NiCdSi₂O₆ in #15 by PET-OMat-S (machine-learned potential) => bulk modulus B 96 GPa
rock-salt hafnium(III) nitride in #225, biaxially strained by +3% in the (001) plane, cell otherwise fixed by DFT (PBE) => average DOS within approximately ±0.2 eV of the Fermi level 0.331 states/eV per atom, Fermi-surface average of v_F 10.03 10⁵ m/s, ΔE vs. the undeformed cell 40.15 meV atom⁻¹, avg. in-plane stress (+ = tension) 16.98 GPa
Na3ZnCl5 in I4/mcm by DFT (PBE) => computed band-gap energy 3.70 eV
Ta2Nb3C5 in Immm, -0.75% uniaxial strain along [100] by revPBE => mean atomic volume 11.3 Å^3/atom
ordered AlP₀.₇₅As₀.₂₅ in #160, +4.5% shear deformation between [11̄00] and [0001] by MACE-MPA-0 (machine-learned potential) => ΔE vs. the undeformed cell 5.092 meV atom⁻¹, τ 1.709 GPa
ordered Ga₀.₅Al₀.₅N in #156, +1.2% (0001) biaxial strain by DFT (PBE) => computed band-gap energy 2.49 eV
LuNbO4 in P21 by MACE-MPA-0 (machine-learned potential) => bulk modulus B 179 GPa
AlGa₆Ag₃Gd in #167 by PBE+U => mean atomic volume 19.1 Å^3/atom
NiPtFe₂ in #47, +0.8% (010) biaxial strain by DFT (PBEsol) => average DOS within approximately ±0.2 eV of the Fermi level 0.644 states/eV per atom, Fermi-surface average of v_F 3.921 10⁵ m/s, spin polarization P close to the Fermi level -44.82 %, largest on-site spin moment 2.686 μB, ΔE vs. the undeformed cell 1.529 meV atom⁻¹, avg. in-plane stress (+ = tension) 2.390 GPa
VMnAsSb in #156 by DFT (PBEsol) => average DOS within approximately ±0.2 eV of the Fermi level 0.755 states/eV per atom, Fermi-surface average of v_F 2.124 10⁵ m/s, spin polarization P close to the Fermi level -10.46 %, largest on-site spin moment 2.645 μB
Ni₂NBr in #156, at p = 5 GPa by DFT (PBEsol) => volume change -3.927 %
MoW₂O₉ in #164 by DFT (PBE) => heat of formation -2.05 eV atom⁻¹
VHfS₄ in #166 by DFT (PBEsol) => heat of formation -0.93 eV atom⁻¹
rhombohedral cadmium metatitanate by PBEsol+U => computed band-gap energy 3.01 eV; vs observed: CdTiO3 (R-3): band gap 3.98 eV (film, 125.07 nm, UV-Vis transmission)
In₃P₂As in #156, +2% (0001) biaxial strain by DFT (r2SCAN) => computed minimum direct band gap 0.766 eV
Cu₉CoPt₂ in #123 by PW91 => heat of formation -0.03 eV atom⁻¹
6H-zinc(II) sulfide, -3% (0001) biaxial strain by DFT (PBE) => mean atomic volume 19.3 Å^3/atom; vs observed: unstrained ZnS (10-layer polytype, P63mc): volume 19.76 Å³/atom (diffraction)
Al₅Ni₃CoRu in #38, under uniaxial strain of -3% in the [010] direction by DFT-LDA => average DOS within approximately ±0.2 eV of the Fermi level 0.611 states/eV per atom, largest on-site spin moment 0.000 μB
TaZrHfN₃ in #164 by DFT (PBEsol) => heat of formation -1.69 eV atom⁻¹
PbAg₂AsI in #156 by DFT (PBEsol) => CBM effective mass 0.11 m₀
Co₇Fe in #69, -1% (010) biaxial strain by EAM (force field) => mean atomic volume 11.1 Å^3/atom
CuInP2Se6 in P-31c, -0.75% biaxial strain in the (0001) plane by SevenNet-0+D3(BJ) (machine-learned potential) => mean atomic volume 22.3 Å^3/atom
PbMgO₃ in #161 by DFT (PBE) => computed band-gap energy 1.01 eV
cubic perovskite VPbO₃, magnetic moments reversed on every other (110) plane by DFT (r2SCAN) => net magnetization 0.00 μB per atom
NiFe in #166 by vdW-DF-cx => computed band-gap energy 0.00 eV
alpha-gallia in #167, under uniaxial strain of +1% in the [0001] direction by PET-OMAD-S (machine-learned potential) => mean atomic volume 9.8 Å^3/atom; vs observed: unstrained Ga2O3 (C2/m): volume 10.44 Å³/atom (273 K, diffraction)
willemite-II trisilicon tetranitride, at p = 5 GPa by DFT (PBE) => a 6.447 Å, mass per unit volume 3.478 g cm⁻³, nearest-neighbor distance averaged over all atoms 1.745 Å, distance from nitrogen to the closest atom in its first coordination shell 1.745 Å, longest N–X distance (X = first-shell neighbor) 1.745 Å, volume change -1.897 %; vs observed: Si3N4 (phase not stated) at ambient pressure: density 3.18 g/cm³ (ceramic, >99% pure)
Cr₂CuAgO₄ in #12, +6.75% shear deformation between [100] and [010] by WC+U => largest on-site spin moment 2.684 μB
MoS2, sheet, +1.2% biaxial strain in its plane by RPBE => VBM depth below vacuum 5.65 eV
BaMg2P2 in P-3m1, +1.2% biaxial strain in the (10-10) plane by MACE-MPA-0+D3(BJ) (machine-learned potential) => mean atomic volume 24.5 Å^3/atom
rhombohedral tetraaluminium tricarbide, +3% (0001) biaxial strain by PET-OMAD-S (machine-learned potential) => mean atomic volume 12.1 Å^3/atom; vs observed: unstrained Al4C3 (R-3m): volume 11.42 Å³/atom (diffraction)
cubic barium difluoride, -3% (110) biaxial strain by PW91 => lowest zone-center optical phonon frequency (negative if imaginary) 170.2 cm^-1